{"formula": "ordered Si0.5Sn0.5", "sg": "I-4m2", "xc": "DFT-LDA", "volume per atom [A^3/atom]": 20.6}
{"formula": "CaMnSSe", "sg": "Cm", "case": "uniaxially strained by +1.6% along [100]", "xc": "PET-OMat-S (machine-learned potential)", "volume per atom [A^3/atom]": 21.8}
{"formula": "InTiF4", "sg": "P-43m", "xc": "DFT (PBE)", "volume per atom [A^3/atom]": 23.4}
{"formula": "rock-salt BaS", "sg": "Fm-3m", "case": "at 1 GPa", "xc": "DFT (PBE)", "volume per atom [A^3/atom]": 33.3, "measured": "BaS (Fm-3m) at ambient pressure: volume 32.58 Å³/atom (diffraction)"}
{"formula": "ZrSiC2", "sg": "R3m", "case": "+0.8% uniaxial strain along [0001]", "xc": "DFT (PBEsol)", "volume per atom [A^3/atom]": 13.2}
{"formula": "WSeTe", "sg": "Pm", "case": "ε_biax = +2% in the (001) plane", "xc": "optB88-vdW", "volume per atom [A^3/atom]": 25.1}
{"formula": "CuAsF4", "sg": "Cmmm", "xc": "PET-MAD-S 1.6 (machine-learned potential)", "volume per atom [A^3/atom]": 13.6}
{"formula": "ordered Ba0.5Sr0.5Hf0.5Zr0.5O3", "sg": "P4/nmm", "xc": "SevenNet-0+D3(BJ) (machine-learned potential)", "volume per atom [A^3/atom]": 14.6}
{"formula": "vacancy-ordered double perovskite cesium tin(IV) iodide", "xc": "PET-OMat-S (machine-learned potential)", "volume per atom [A^3/atom]": 48.7, "measured": "volume 43.67 Å³/atom (293 K, diffraction)"}
{"formula": "PtSe", "sg": "P42/mmc", "xc": "PET-OMat-S (machine-learned potential)", "volume per atom [A^3/atom]": 22.2}
{"formula": "In6Se7", "sg": "P2_1/m", "case": "uniaxially strained by -2% along [100]", "xc": "DFT (PBEsol)", "volume per atom [A^3/atom]": 25.1, "measured": "unstrained In6Se7 (P21): volume 25.55 Å³/atom (diffraction)"}
{"formula": "Y2Mn12GaGe11", "sg": "P6mm", "xc": "DFT (PBE)", "volume per atom [A^3/atom]": 14.6}
{"formula": "In2NSb", "sg": "R3m", "xc": "PET-MAD-S 1.6 (machine-learned potential)", "volume per atom [A^3/atom]": 23.8}
{"formula": "α-quartz GeO2", "sg": "P3221", "xc": "MS2", "volume per atom [A^3/atom]": 13.6, "measured": "volume 13.53 Å³/atom (diffraction)"}
{"formula": "ilmenite-type magnesium metagermanate", "sg": "R-3", "case": "at p = 2.5 GPa", "xc": "r2SCAN meta-GGA", "volume per atom [A^3/atom]": 9.6, "measured": "MgGeO3 (R-3) at ambient pressure: volume 9.67 Å³/atom (diffraction)"}
{"formula": "zinc telluride (ZnTe)", "sg": "P6_3mc", "xc": "Stillinger-Weber (force field)", "volume per atom [A^3/atom]": 28.4, "measured": "ZnTe (F-43m): volume 28.08 Å³/atom (diffraction)"}
{"formula": "titanium aluminide (TiAl)", "sg": "P4/nmm", "xc": "DFT (PBEsol)", "volume per atom [A^3/atom]": 16.1}
{"formula": "TiCoNiAl", "sg": "P4mm", "xc": "DFT (PBEsol)", "volume per atom [A^3/atom]": 12.3}
{"formula": "rhombohedral antimony selenide", "xc": "PBE+D3", "volume per atom [A^3/atom]": 27.3, "measured": "Sb2Se3 (Pnma): volume 27.09 Å³/atom (diffraction)"}
{"formula": "InGa2Sb2As", "sg": "Imm2", "xc": "PET-MAD-S 1.6 (machine-learned potential)", "volume per atom [A^3/atom]": 28.7}
{"formula": "Cd", "sg": "I4/mmm", "xc": "PET-OMat-S (machine-learned potential)", "volume per atom [A^3/atom]": 23.2, "measured": "Cd (P63/mmc): volume 21.59 Å³/atom (diffraction)"}
{"formula": "γ-silicon nitride", "sg": "Fd-3m", "xc": "PBE+D3", "volume per atom [A^3/atom]": 8.4, "measured": "Si3N4 (P63/m): volume 10.39 Å³/atom (150 K, diffraction)"}
{"formula": "ZrSeTe", "sg": "R3m", "xc": "rev-vdW-DF2", "volume per atom [A^3/atom]": 28.2}
{"formula": "AgLiClBr", "sg": "P3m1", "xc": "DFT (PBEsol)", "volume per atom [A^3/atom]": 24.8}
{"formula": "TaCu2Al", "sg": "P4mm", "xc": "PET-OMat-S (machine-learned potential)", "volume per atom [A^3/atom]": 14.2}
{"formula": "InGaAlAs3", "sg": "P3m1", "xc": "PW91", "volume per atom [A^3/atom]": 25.5}
{"formula": "Ni4B3", "sg": "Pnma", "xc": "PET-MAD-S 1.6 (machine-learned potential)", "volume per atom [A^3/atom]": 8.2, "measured": "volume 8.36 Å³/atom (diffraction)"}
{"formula": "ZrTi3O8", "sg": "P-4m2", "xc": "GFN1-xTB (tight binding)", "volume per atom [A^3/atom]": 11.0}
{"formula": "Ba2InVO6", "sg": "P-3m1", "xc": "PBE+U", "volume per atom [A^3/atom]": 14.3}
{"formula": "ordered Ta0.5Nb0.5P", "sg": "Pmm2", "xc": "DFT (PBEsol)", "volume per atom [A^3/atom]": 15.5}
{"formula": "HfNbO4", "sg": "P-4m2", "xc": "PET-MAD-S 1.6 (machine-learned potential)", "volume per atom [A^3/atom]": 10.8}
{"formula": "CrSbCl", "sg": "P3m1", "xc": "rev-vdW-DF2", "remark": "not the ground state", "volume per atom [A^3/atom]": 23.1}